Computed values

crystal	space group	case	method	remark	volume [Å3/atom]	experiment
chalcopyrite zinc tin arsenide	-	-	HSE06 hybrid DFT	-	25.5	volume 25.04 Å³/atom (diffraction)
Al1 Re1 Si1	#129	-	DFT (PBEsol)	-	13.5	-
Hf1 Sc3	#11	-	r2SCAN meta-GGA	-	24.1	-
Ba2Sr2Hg3Ga	Pm	2 + 2 superlattice	HSE06 hybrid DFT	-	35.4	-
Ni2SnSb	Amm2	-	r2SCAN meta-GGA	-	16.4	-
Co1 Mo1 Ta1 Ti1	#44	-	r2SCAN meta-GGA	doubtful	15.3	-
Hf2 In3 Os1	#194	-	PET-OMAD-S (machine-learned potential)	-	19.6	-
ordered Cd0.5Hg0.5S	#160	-	DFT (PBEsol)	-	25.2	-